{"compound": "Si-I", "method": "DFT-LDA", "V/N [Å³/atom]": 19.8, "lab value": "volume = 20.02 Å³/atom (diffraction)"}
{"compound": "RbScO₂", "space_group": "P6₃/mmc", "system": "at 1.5 GPa", "method": "BEEF-vdW", "V/N [Å³/atom]": 15.0, "lab value": "RbScO2 (P63/mmc) at ambient pressure: volume = 14.63 Å³/atom (diffraction)"}
{"compound": "AlInGaBAs₄", "space_group": "Pm", "method": "PET-OMat-S (machine-learned potential)", "V/N [Å³/atom]": 22.3}
{"compound": "antiperovskite Sr₃SnO", "system": "+1.2% biaxial strain in the (001) plane", "method": "GGA-PBEsol", "V/N [Å³/atom]": 26.9}
{"compound": "PdB", "space_group": "Cmcm", "method": "PET-OMAD-S (machine-learned potential)", "V/N [Å³/atom]": 10.3}
{"compound": "ordered Cd₀.₇₅Zn₀.₂₅Se₀.₇₅Te₀.₂₅", "space_group": "Pm", "method": "GGA-PBEsol", "V/N [Å³/atom]": 28.0}
{"compound": "PdAuNiSn2", "space_group": "P3m1", "system": "+1% biaxial strain in the (10-10) plane", "method": "optB88-vdW", "V/N [Å³/atom]": 19.5}
{"compound": "ordered ZnS₀.₅Se₀.₂₅Te₀.₂₅", "space_group": "Pm", "method": "PET-MAD-S 1.6+D3(BJ) (machine-learned potential)", "V/N [Å³/atom]": 22.1}
{"compound": "ordered Sr₀.₇₅Ca₀.₂₅S", "space_group": "Pm3̄m", "method": "r2SCAN+D4+SOC", "V/N [Å³/atom]": 26.3}
{"compound": "Ag₂CdGeSeTe₃", "space_group": "Cm", "system": "-1% uniaxial strain along [100]", "method": "SG4", "V/N [Å³/atom]": 29.6}
{"compound": "rock-salt GeC", "space_group": "Fm-3m", "method": "GFN1-xTB (tight binding)", "V/N [Å³/atom]": 10.6}
{"compound": "10H-SiC", "space_group": "P3m1", "system": "at 12 GPa", "method": "r²SCAN", "V/N [Å³/atom]": 9.8, "lab value": "SiC (P3m1) at ambient pressure: volume = 10.34 Å³/atom (diffraction)"}
{"compound": "KRb3In4Pb2Sn2", "space_group": "I4mm", "method": "r2SCAN+rVV10", "V/N [Å³/atom]": 35.0}
{"compound": "kesterite Ag₂ZnGeSe₄", "method": "MS2", "V/N [Å³/atom]": 24.6}
{"compound": "ZnO", "space_group": "P3m1", "system": "-2.4% biaxial strain in the (0001) plane", "method": "PET-OMat-S (machine-learned potential)", "V/N [Å³/atom]": 12.1, "lab value": "unstrained ZnO (P63mc): volume = 11.80 Å³/atom (diffraction)"}
{"compound": "Ti₂AlN", "space_group": "R3m", "method": "GGA-PBEsol", "V/N [Å³/atom]": 12.9}
{"compound": "Rh3CuNi4", "space_group": "P4/mmm", "method": "r²SCAN", "V/N [Å³/atom]": 12.1}
{"compound": "2H-NbSe₂", "space_group": "P6₃/mmc", "system": "+4.5% biaxial strain in the (0001) plane", "method": "HSE06+D3(BJ)", "V/N [Å³/atom]": 22.0, "lab value": "unstrained NbSe2 (P63/mmc): volume = 21.44 Å³/atom (diffraction)"}
{"compound": "Ge₁₃C", "space_group": "I4̄m2", "system": "+1% biaxial strain in the (001) plane", "method": "GFN1-xTB (tight binding)", "V/N [Å³/atom]": 22.7}
{"compound": "PtNi2Si4", "space_group": "R-3m", "system": "at 3 GPa", "method": "MACE-MPA-0 (machine-learned potential)", "V/N [Å³/atom]": 13.7}
{"compound": "Zr₂S", "space_group": "Cmcm", "method": "HSE", "V/N [Å³/atom]": 20.1}
{"compound": "RbAgNa2SeS", "space_group": "Imm2", "method": "HSE", "V/N [Å³/atom]": 26.8}
{"compound": "ordered Hf₀.₅Ti₀.₅Ru", "space_group": "Fm3̄m", "method": "r²SCAN", "V/N [Å³/atom]": 15.7}
{"compound": "MgNb₂B₆", "space_group": "P6/mmm", "method": "r²SCAN", "V/N [Å³/atom]": 9.2}